Simulation summary

Crystal, Symmetry, System, experiment, Method, Remark, Theoretical band gap Eg [eV]
Br5 Cs1 I1 Pd1 Rb1, Imm2, +4.5% shear strain between [010] and [100], -, DFT (LDA), doubtful: the gap is so narrow that the bands may be crossed or inverted, 0.12
Bi2 Se2 Te1, -, two-dimensional structure, -, DFT-HSE06, -, 1.72
C7 Si6 Ti1, R3m, -0.75% biaxial strain in the (0001) plane, -, DFT-PBE, -, 0.85
GaBP2, R3m, +1% biaxial strain in the (0001) plane, -, HSE06@PBE, -, 1.31
monoclinic sodium nickel oxide, -, -, -, WC, -, 0.00
Cr1 Cs1 P2 Se7, C2, -, -, DFT-PBEsol, -, 0.76
Ba2 O9 Sr1 Ti3, P3m1, -, -, DFT-PBE, -, 2.42
Mo3Se4Te2, -, sheet, -, DFT-r2SCAN, -, 0.00
Au1 Cl6 Cs2 In1, Pmn21, at 8 GPa, -, DFT (LDA), -, 1.10
ordered Ga0.75Al0.25N, Cm, -, "Ga0.75Al0.25N (alloy): optical gap 4.2 eV (film, nanostructure, 10 K, approximate absorption edge, waveguide layer in GaN quantum dot heterostructure, photoluminescence excitation)", HSE06@PBE, -, 3.94
MgZnSSe, P3m1, -0.8% uniaxial strain along [0001], -, PBEsol0, -, 3.69
ordered Mg0.375Cd0.125Zn0.5O, Pm, -, -, HSE06@PBE, -, 3.02
Ge2 O8 Pb1 Si1, P3, -, -, DFT (LDA), -, 1.60
InAlSb2, R3m, +6.75% shear strain between [11-20] and [0001], -, GW (G₀W₀@PBE), -, 0.36
4H-zinc sulfide, P63mc, started as P63mc (form 1), band gap 3.85 eV (4H), DFT-PBE, -, 2.05
As3 In7 P4, Cm, -, -, DFT-PBEsol, doubtful: the gap is so narrow that the bands may be crossed or inverted, 0.11
rutile hafnium oxide, -, "+2% biaxial strain in the (001) plane, other dimensions held", "unstrained HfO2 (monoclinic, P21/c): band gap 5.7 eV", HSE06@PBE, -, 5.61
Cr1 O2 Zr1, P-6, -, -, DFT-PBE, -, 0.00
Nb2 O9 Pb3 Zr1, P4/mmm, +1% biaxial strain in the (001) plane, -, LAK, -, 0.00
Al2 O6 Ru1 Sc1, R3, -, -, DFT-PBEsol, -, 0.00
copper thiophosphate, Pc, -, -, DFT-HSE06, -, 0.00
WZ aluminum arsenide, -, +2.4% biaxial strain in the (10-10) plane, unstrained AlAs (F-43m): band gap 2.17 eV (298 K), HSE06@PBE, -, 2.06
ordered W0.5Mo0.5STe, P3m1, "+1.5% biaxial strain in the (0001) plane, other dimensions held", -, DFT (LDA), doubtful: the gap is so narrow that the bands may be crossed or inverted, 0.03
ordered PbS0.5Se0.5, P2/m, -1% biaxial strain in the (010) plane, "unstrained PbS0.5Se0.5 (alloy, Fm-3m): band gap 0.33 eV (300 K)", DFT-HSE06, -, 0.57